DFT results

* monoclinic PbZnSeTe (P2/m): PET-MAD-S 1.6 (machine-learned potential) volume 26 Å³/atom
* SrMg2Ag2 (I4/mmm): HISS bulk modulus 38 GPa
* monoclinic C8H4N2 (P2_1/c): TM calculated band gap 3.5 eV
* tetragonal Sr2Co3Sb4 (P-4m2): r²SCAN calculated band gap 0.0 eV
* BeAg2GeS4 (I-42m): r²SCAN volume 20 Å³/atom
* Cd2HgSe3 (Imm2): r²SCAN elastic Debye temperature 166.8 K
* monoclinic C2N4O4S3 (C2/c): r²SCAN (remark: doubtful: it includes the strain energy of another functional's geometry) energy of formation 0.2 eV/atom
* trigonal Hf3SSeTe4 (P3m1), +1.6% biaxial strain in the (0001) plane, other dimensions held: HSE06+D3(BJ) density of states within about 0.2 eV of the Fermi level 0.060 states/eV per atom
* Nb2CrB6 (P6/mmm): LDA net moment 0.1 μB/atom
* Co3PdTe8 (C2/m), -1.6% uniaxial strain along [010]: WC density of states within about 0.4 eV of the Fermi level 0.583 states/eV per atom
* hexagonal TiZnAl (P6_3/mmc), -2% uniaxial strain along [1-100]: HSE calculated band gap 0.0 eV
* La2Ni2SnSiAs2 (P4mm): r²SCAN bulk modulus 76 GPa
* tetragonal YAg2Al2 (I4/mmm): GAM (remark: doubtful: it relaxed to a cell whose proportions differ from the given one's by over 8%) lowest optical phonon at the zone centre (negative if imaginary) 91.08 cm⁻¹
* hexagonal WNi7 (P-6m2): r²SCAN (remark: without LO-TO splitting) top optical phonon 299 cm-1
* orthorhombic Sn3Mg2Se2Te3 (Immm), +0.75% biaxial strain in the (001) plane: LDA calculated band gap 0.3 eV
* monoclinic Pt2BiN3 (P2_1): PET-MAD-S 1.6 (machine-learned potential) volume 16 Å³/atom
* tetragonal CoNi5 (P4/mmm), +1% biaxial strain in the (001) plane: HSE03 net moment 1.0 μB/atom
* monoclinic La3B2C2N2 (C2/m): SCAN (remark: doubtful: it includes the strain energy of another functional's geometry) energy of formation -1.0 eV/atom
* tetragonal TlInTe2: LDA bulk modulus 32 GPa; vs measured: bulk modulus 19.4 GPa (tetragonal TlSe-type (B37), powder, high-pressure synchrotron XRD)
* tetragonal Sr2NiWO6 (I4/m): SevenNet-l3i5 (machine-learned potential) volume 13 Å³/atom; vs measured: volume 12.22 Å³/atom (diffraction)
* SnS2 (Fd-3m), at 2 GPa: HSE lattice constant a 10.27 Å, density 4.483 g/cm³, mean distance to the nearest neighbour 2.549 Å, shortest distance from Sn to its first shell of neighbours 2.549 Å, longest distance from Sn to its first shell of neighbours 2.549 Å, change in volume -4.061 %; vs measured: SnS2 (berndtite, P-3m1) at ambient pressure: density 4.5 g/cm³ (synthetic)
* CdBr2, 2D sheet, +1% uniaxial strain in its plane, at right angles to a shortest lattice vector: HSE calculated band gap 4.3 eV
* monoclinic C6Cl2N2S4 (P2_1/c), at 2 GPa: HISS calculated band gap 1.3 eV
* SrMgO4 (C2), +0.5% biaxial strain in the (100) plane: RS-DDH calculated band gap 6.1 eV
* rhombohedral ScBiS3 (R3c), -1% biaxial strain in the (0001) plane: PET-OMAD-S (machine-learned potential) volume 23 Å³/atom
* orthorhombic Nb5W (Cmmm): r²SCAN volume 18 Å³/atom
* Mo3Cr5 (P4/mmm): HSE (remark: doubtful: it includes the strain energy of another functional's geometry) energy of formation 0.7 eV/atom
* orthorhombic Ti5Zr (Amm2), on the lattice of Ti5Nb: r²SCAN mean distance to the nearest neighbour 2.806 Å, mean distance from the Zr site to its 14 nearest neighbours 3.068 Å
* CaAuAs (I41md): GGA-PBEsol density of states within about 0.2 eV of the Fermi level 0.330 states/eV per atom, energy relative to the P-6m2 structure 38.09 meV/atom
* cubic MgPtNiIn (F-43m), at 8 GPa: GGA-PBEsol density of states within about 0.2 eV of the Fermi level 0.483 states/eV per atom, mean Fermi velocity 6.953 10⁵ m/s
* tetragonal Ga5Bi2AsSb2 (I-4m2): PET-OMat-S (machine-learned potential) shear modulus (Hill average) 25.80 GPa, Young's modulus (Hill average) 63.98 GPa, elastic constant C11 79.29 GPa, elastic constant C12 15.05 GPa, elastic constant C13 29.14 GPa, elastic constant C33 63.54 GPa
* tetragonal MoNi2Cu (P4/mmm): LAK density of states within about 0.2 eV of the Fermi level 0.695 states/eV per atom, mean Fermi velocity 3.787 10⁵ m/s